DFT results

We ran HSE06 with spin-orbit coupling where it matters, over all directions on rhombohedral ScY3O6 (R-3, rhombohedral) and found that its CBM effective mass is 0.54 m_0.
We ran r2SCAN on CuGePSe (Pca21) and found that its bulk modulus K is 77 GPa.
We ran r2SCAN+rVV10 on monoclinic SnRuCe (C2/m, monoclinic) and found that its volume per atom is 23 Å3/atom.
When tetragonal Sn4CaLi2 (I4/mmm, tetragonal) is calculated with r2SCAN, the density is 5.12 g/cc, the energy above the lowest-energy combination of other phases is 52 meV/atom, the crystal binding energy relative to isolated atoms is 2.96 eV atom⁻¹ and the density of states at the Fermi level is 0.33 per eV per atom.
We ran the study of a defect in HSE06 (with r2SCAN+rVV10's lattice and size correction) on a F_O center in monoclinic Nb2O13Se4 (Pc, monoclinic) and found that its defect acceptor ionization energy E_A − E_V calculated with HSE06 is 2.73 eV, its HSE06 depth of the defect's deepest level from the nearer band edge is 1.34 eV and its dopant donor level below the CBM (HSE06) is 1.34 eV.
When a (011)-oriented orthorhombic Ni2Er7Te2 surface (Imm2, orthorhombic) is calculated with r2SCAN (remark: on the first side of (011), N next to Er, H to Er and Ni), the kinetic barrier to dissociation of surface-bound NH3 with the r2SCAN meta-GGA is 0.56 eV, the dissociative chemisorption energy of NH3 with fragments on neighbouring sites at the r²SCAN level is -2.38 eV and the r2SCAN saddle-point energy for NH3 dissociation is -0.377 eV.
When orthorhombic Hf4BN2 (Cmcm, orthorhombic) is calculated with r2SCAN, the elongation of the equilibrium morphology is 1.02, the equilibrium crystal shape (ECS) flatness is 1.02, the Wulff area fraction of the main facet family is 37 %, the Wulff-shape surface energy Σγ_hkl A_hkl/ΣA_hkl is 2.19 J/m², the formation energy ΔE_f for a 5 nm crystallite is -1.093 eV atom⁻¹ and the ECS sphericity is 0.93.
We ran r2SCAN on monoclinic Hg4Ag5P8Cl5 (C2/m, monoclinic) and found that its volume per atom is 22 Å3/atom.
When Rh2O3(II)-type In2O3 is calculated with HSE06, the volume per atom is 12 Å3/atom. Measurements on In2O3 (R-3c) find a volume of 12.61 Å³/atom (diffraction).
When LiCuGa2Se4 (I-4) is calculated with r2SCAN, the density is 4.87 g/cc, the energy above the lowest-energy combination of other phases is 5 meV/atom and the crystal binding energy relative to isolated atoms is 3.47 eV atom⁻¹.
We ran r2SCAN on monoclinic Pb2MgB2O6 (C2/m, monoclinic) and found that its bulk modulus K is 82 GPa.
We ran r2SCAN on Pd5Pt4 (I4/mmm) and found that its ΔE_f is 0.0 eV atom⁻¹.
We ran r2SCAN on a (105)-oriented tetragonal Mo5B3 surface (I4/mcm, tetragonal) and found that its surface energy σ is 3.3 J/m².
We ran r2SCAN+rVV10 on orthorhombic Sn5Au3Sr2 (Cmc2_1, orthorhombic) and found that its density is 9.06 g/cc, its energy above the lowest-energy combination of other phases is 52 meV/atom, its crystal binding energy relative to isolated atoms is 3.76 eV atom⁻¹ and its density of states at the Fermi level is 0.39 per eV per atom.
We ran an optimally tuned hybrid (PBE-based, with a spin-orbit correction) on MgGeO3 ilmenite and found that its theoretical difference between the minimum direct gap and the fundamental gap with the optimally tuned hybrid functional is 0.11 eV.
We ran r2SCAN on tetragonal VCu3S4 (I-42m, tetragonal) and found that its density is 4.33 g/cc and its crystal binding energy relative to isolated atoms is 4.15 eV atom⁻¹. When VCu3S4 (sulvanite, P-43m) is measured, the density is 4 g/cm³ (specific gravity, natural mineral).
When Ag3Sn3Ge2P6 (I-43m) is calculated with r2SCAN, the ΔE_f is 0.0 eV atom⁻¹.
When a (110)-oriented tetragonal Zn9Pt2Y surface (I4_1/amd, tetragonal) is calculated with RPBE, the OH adsorption energy (RPBE) is -1.29 eV, the E_ad of Cl using RPBE is -1.86 eV and the RPBE adsorption energy difference ΔE_Cl − ΔE_OH is -0.569 eV.
When monoclinic HgAg2GeTeSe3 (Cm, monoclinic) is calculated with r2SCAN, the magnetic moment per atom is 0.0 μ_B/atom.
We ran r2SCAN+rVV10 on rhombohedral SnBa4S5 (R-3m, rhombohedral) and found that its ΔE_f is -2.0 eV atom⁻¹.
When tetragonal Cu4La2Ge3As (P4mm, tetragonal) is calculated with r2SCAN, the ΔE_f is -0.6 eV atom⁻¹.
We ran r2SCAN on a P_i center in cubic SnMnCo2 (Fm-3m, cubic) and found that its binding energy of a single interstitial P atom is -2.83 eV, its change in cell volume induced by one extra phosphorus atom is 26.6 Å3 and its difference in total cell magnetic moment (with minus without one interstitial P atom) is 1.89 μB.
We ran RPBE on the (0001) surface of Hf2PSe2 (R-3m) and found that its E_ad of H using RPBE is 1.19 eV.
We ran r2SCAN on cubic Ga12RuTb4 (Im-3m, cubic) and found that its shear modulus is 51 GPa and its E-modulus is 128 GPa.
When a (11-1)-oriented monoclinic ordered CuGaTe1.5Se0.5 surface (C2, monoclinic) is calculated with band alignment (HSE06, as a correction to r2SCAN+rVV10), the limiting carrier injection barrier from rutile TiO2 (HSE06) is -3.07 eV, the hole barrier height from rutile TiO2 (HSE06) is -3.07 eV and the HSE06 conduction band minimum of the most stable surface referenced to the rutile TiO2 CBM is 1.03 eV.
When rhombohedral FeMn3Si4 (R3, rhombohedral) is calculated with r2SCAN, the magnetic moment per atom is 0.9 μ_B/atom.
When hexagonal Ir3CeB2 (P6/mmm, hexagonal) is calculated with r2SCAN, the shear modulus is 126 GPa and the E-modulus is 325 GPa.
When tetragonal ordered ZnTe0.2S0.8 (I-4m2, tetragonal) is calculated with r2SCAN+rVV10, the density is 4.62 g/cc, the energy above the lowest-energy combination of other phases is 40 meV/atom and the crystal binding energy relative to isolated atoms is 3.17 eV atom⁻¹.
When MnTaO4 (P-1) is calculated with r2SCAN+U, the shear modulus is 81 GPa and the E-modulus is 211 GPa.
We ran r2SCAN on rhombohedral ZrCaP2 (R-3m, rhombohedral) and found that its volume per atom is 21 Å3/atom.
We ran r2SCAN on orthorhombic TbAsS (Pnma, orthorhombic) (remark: 4f moments left out) and found that its magnetic moment per atom is 0.0 μ_B/atom.
When orthorhombic Al2FeVHf2 (Cmcm, orthorhombic) is calculated with r2SCAN, the highest magnetic moment on any atom is 2.47 μB, the J_s is 0.03 T and the unsigned degree of spin polarisation at E_F is 1 %.